DFT results

With CHGNet 0.3.0 (machine-learned potential), we obtain for 4H-elemental silicon in P6₃/mmc a volume of 20.3 Å³ per atom. In the lab, Si (Fd-3m) shows a volume of 20.02 Å³/atom (300 K, diffraction).